{"formula": "CsRb2At3", "sg": "P-3m1", "case": "+0.5% biaxial strain in the (0001) plane", "xc": "AM05", "average volume per atom [Å3/atom]": 59}
{"formula": "Cu2GaGeLa2", "sg": "P-6m2, hexagonal", "xc": "r²SCAN", "average volume per atom [Å3/atom]": 22}
{"formula": "OSc3Ta", "sg": "Pm-3m, cubic", "xc": "DFT-LDA", "average volume per atom [Å3/atom]": 16}
{"formula": "Bi2O2Sr2Te3", "sg": "C2/m, monoclinic", "xc": "r²SCAN", "average volume per atom [Å3/atom]": 29}
{"formula": "RuB", "sg": "P-6m2", "xc": "r²SCAN", "average volume per atom [Å3/atom]": 10}
{"formula": "PS", "sg": "C2/c", "case": "at 3 GPa", "experiment": "PS (C2/c) at ambient pressure: volume = 23.57 Å³/atom (diffraction)", "xc": "r2SCAN+D3(BJ)", "average volume per atom [Å3/atom]": 20}
{"formula": "GeO8SiZr2", "sg": "I-4m2, tetragonal", "xc": "GGA-PBEsol", "average volume per atom [Å3/atom]": 11}
{"formula": "PRuSc", "sg": "P-62m, hexagonal", "xc": "r2SCAN+rVV10", "average volume per atom [Å3/atom]": 15}
{"formula": "Sc2CuAg2", "sg": "I4/mmm", "xc": "r²SCAN", "average volume per atom [Å3/atom]": 18}
{"formula": "Al3NiPtRu", "sg": "P4mm, tetragonal", "xc": "DFT-LDA", "average volume per atom [Å3/atom]": 13}
{"formula": "D019 GeMn3", "case": "uniaxial strain ∥ [0001]: -2.25%", "xc": "GGA-PBEsol", "average volume per atom [Å3/atom]": 11}
{"formula": "RbAu3Si", "sg": "R3m", "case": "+1.5% biaxial strain in the (11-20) plane", "xc": "PET-OMat-S (machine-learned potential)", "average volume per atom [Å3/atom]": 24}
{"formula": "Al5Ga2P4Sb3", "sg": "R3m, rhombohedral", "case": "+3% (11-20) biaxial strain", "xc": "HSE", "average volume per atom [Å3/atom]": 25}
{"formula": "Hf5O3Zr", "sg": "P31m, trigonal", "xc": "HSE", "average volume per atom [Å3/atom]": 15}
{"formula": "C3NNbTi3", "sg": "Amm2, orthorhombic", "xc": "r2SCAN+D3(BJ)-ATM+SOC", "average volume per atom [Å3/atom]": 10}
{"formula": "PPt5Sn", "sg": "P4/mmm, tetragonal", "xc": "SCAN", "average volume per atom [Å3/atom]": 15}